DFT results

Tersoff (force field) run on 33R-SiC finished: average volume per atom = 10.4 Å3/atom [experimental value: SiC (P3m1): volume = 10.34 Å³/atom (diffraction)]
r2SCAN+D4 run on InAg3O2 in Cmme finished: formation energy per atom = -0.25 eV atom⁻¹
PBE run on SnSi2O6 in C222 (remark: doubtful) finished: orientationally averaged effective hole mass (harmonic average) = 2.026 m0
r2SCAN+rVV10 run on CeTe3, two-dimensional crystal, +2% biaxial strain in its plane (remark: doubtful) finished: near-Fermi-level density of states (DOS, window half-width ≈ 0.2 eV) = 0.471 states/eV per atom, spin polarization near E_F = 55.52 %
r2SCAN+rVV10 run on CdZn2STe2 in Cm finished: calculated E_gap = 1.15 eV
PET-OMAD-S+D3(BJ) (machine-learned potential) run on BiSeI in Pnma finished: average volume per atom = 29.1 Å3/atom [experimental value: volume = 32.34 Å³/atom (293 K, diffraction)]
PBEsol run on TaNbTe5 in Pm finished: near-Fermi-level density of states (DOS, window half-width ≈ 0.2 eV) = 0.713 states/eV per atom
PET-OMat-S (machine-learned potential) run on B2 TiCo, -1.5% uniaxial strain along [111] finished: average volume per atom = 13.2 Å3/atom